r2SCAN+rVV10 run on orthorhombic LiMnP (lithium manganese phosphide) in Fddd finished: calculated least direct gap = 0.95 eV
DFT (PBE) run on NiAs2O6 in P-31m finished: calculated least direct gap = 1.48 eV
DFT (r2SCAN) run on orthorhombic LiSi2N3 in Cmc21 finished: calculated least direct gap = 6.19 eV
r2SCAN+U run on cubic TlVF3 (thallium vanadium fluoride) in Pm-3m finished: calculated least direct gap = 1.58 eV
hybrid DFT (HSE06) run on orthorhombic Cu2AlBS4 in Pmn21 finished: calculated least direct gap = 2.83 eV
hybrid DFT (HSE06) run on Rb2HgTeO4 in P4/mmm finished: calculated least direct gap = 2.68 eV
DFT (PBE) run on cubic sodium metaborate in Fd-3m finished: calculated least direct gap = 2.67 eV
hybrid DFT (HSE06) run on RbBiSe2 in R-3m finished: calculated least direct gap = 2.12 eV
hybrid DFT (HSE06) run on monoclinic palladium sulfate in C2/c finished: calculated least direct gap = 3.16 eV
r2SCANh run on trigonal SrYb2O3 (strontium ytterbium oxide) in P-3m1 finished: calculated least direct gap = 0.17 eV, density = 8.95 g/cm³, energy above competing phases = 20 meV/atom
hybrid DFT (HSE06) run on monoclinic LaCrO4Cl in C2/m finished: calculated least direct gap = 3.14 eV
hybrid DFT (HSE06) run on rhombohedral La2CdGeO6 in R-3 finished: calculated least direct gap = 4.77 eV
hybrid DFT (HSE06) run on Pb2LuTaO6 in R3 finished: calculated least direct gap = 4.07 eV
hybrid DFT (HSE06) run on tetragonal Cs4Au2O (cesium gold oxide) in I4/mmm finished: calculated least direct gap = 1.44 eV
hybrid DFT (HSE06) run on tetragonal ErSF in P4/nmm (remark: 4f levels left out) finished: calculated least direct gap = 2.14 eV
hybrid DFT (HSE06) run on orthorhombic CsMn2F5 (cesium manganese fluoride) in Pmmm finished: calculated least direct gap = 5.00 eV
hybrid DFT (HSE06) run on tetragonal TlCN in P4/nmm finished: calculated least direct gap = 3.47 eV, density = 5.96 g/cm³ [expt.: TlCN (CsCl type, Pm-3m): density 5.96 g/cm³]
hybrid DFT (HSE06) run on KAg2SbS4 in I-42m finished: calculated least direct gap = 2.08 eV
hybrid DFT (HSE06) run on Hf(SO4)(TeO3) in P3 finished: calculated least direct gap = 6.26 eV
hybrid DFT (HSE06) run on NaLuMgSe3 in R3m finished: calculated least direct gap = 3.57 eV
hybrid DFT (HSE06) run on tetragonal BaSmMn2O5 (barium samarium manganese oxide) in P4/nmm (remark: 4f levels left out) finished: calculated least direct gap = 2.45 eV
hybrid DFT (HSE06) run on trigonal Ag2SnTe2 (silver tin telluride) in P-3m1 finished: calculated least direct gap = 1.12 eV
hybrid DFT (HSE06) run on rhombohedral Li4LuO2F3 in R3m finished: calculated least direct gap = 6.32 eV, density = 4.28 g/cm³, energy above competing phases = 53 meV/atom
hybrid DFT (HSE06) run on rhombohedral YPaO4 (yttrium protactinium oxide) in R-3m finished: calculated least direct gap = 4.95 eV
r2SCAN+U run on K2MnO3 in Cmcm finished: calculated least direct gap = 2.73 eV
hybrid DFT (HSE06) run on cubic ZrOSe in P213 finished: calculated least direct gap = 3.62 eV
hybrid DFT (HSE06) run on rhombohedral Ga3Al5O12 (gallium aluminum oxide) in R3 finished: calculated least direct gap = 6.54 eV
PBE0 run on trigonal NaCaLuF6 (sodium calcium lutetium fluoride) in P3 finished: calculated least direct gap = 10.45 eV, density = 5.39 g/cm³, energy above competing phases = 0 meV/atom
DFT (r2SCAN) run on orthorhombic SmMgScO4 (samarium magnesium scandium oxide) in Pnma (remark: 4f levels left out) finished: calculated least direct gap = 3.52 eV
DFT (r2SCAN) run on NaNbO3 in R3c finished: calculated least direct gap = 3.32 eV [expt.: NaNbO3 (Pbcm): smallest direct gap 4.45 eV (295 K, spectroscopic ellipsometry)]
hybrid DFT (HSE06) run on orthorhombic Sr2CaZnSn2 intermetallic in Pmc21 finished: calculated least direct gap = 0.21 eV, density = 4.64 g/cm³
hybrid DFT (HSE06) run on trigonal LiAgBi2Se4 (lithium silver bismuth selenide) in P-3m1 finished: calculated least direct gap = 1.53 eV